Task: estimate the r2SCAN+rVV10 result for Cd<sub>8</sub>BeTe<sub>9</sub> (space group No. 21).
Answer: average volume per atom 29.6 Å3/atom

Q: What does r2SCANh give for CaAgN (space group No. 139)?
A: The average volume per atom is 18.4 Å3/atom.

Q: What does HSE06 hybrid DFT give for Mg2Pt2Sc2O9 (space group P-3c1)?
A: The average volume per atom is 11.0 Å3/atom.

Task: estimate the r2SCAN+rVV10 result for CuTe (space group No. 186).
Answer: average volume per atom 24.4 Å3/atom
Experimentally, CuTe (Pmmn) has a volume of 22.45 Å³/atom (diffraction).

Task: estimate the r2SCAN meta-GGA result for NaMgZnBeScSe<sub>5</sub> (space group No. 1).
Answer: average volume per atom 21.4 Å3/atom

Q: What does r2SCAN meta-GGA give for Mn<sub>4</sub>Co<sub>5</sub>Si<sub>4</sub> (space group No. 215)?
A: The average volume per atom is 12.6 Å3/atom.

Task: estimate the r2SCAN meta-GGA result for Ta<sub>5</sub>Pt<sub>2</sub> (space group No. 139).
Answer: average volume per atom 17.3 Å3/atom

Task: estimate the r2SCAN meta-GGA result for Pd<sub>4</sub>Ag<sub>3</sub>Hg (space group No. 166).
Answer: average volume per atom 16.3 Å3/atom